First-principles data

Calculations on cubic dimolybdenum nitride (Fd-3m, No. 227) with r2SCAN yield a volume per atom of 12.0 Å³ per atom. In the lab, Mo2N (I41/amd) shows a volume of 11.76 Å³/atom (diffraction).
Calculations on tetragonal RbSn2Br5 (I4/mcm, No. 140) with r2SCAN+rVV10 yield a ΔEf of -1.16 eV per atom.
With HSEsol, we obtain for LiCuTiBr6 (P1) a ΔEf of -1.21 eV per atom.
Calculations on rhombohedral Y2Cu3Be14 (R3m, No. 160) with PBE yield a net magnetization of 0.00 μ_B/atom.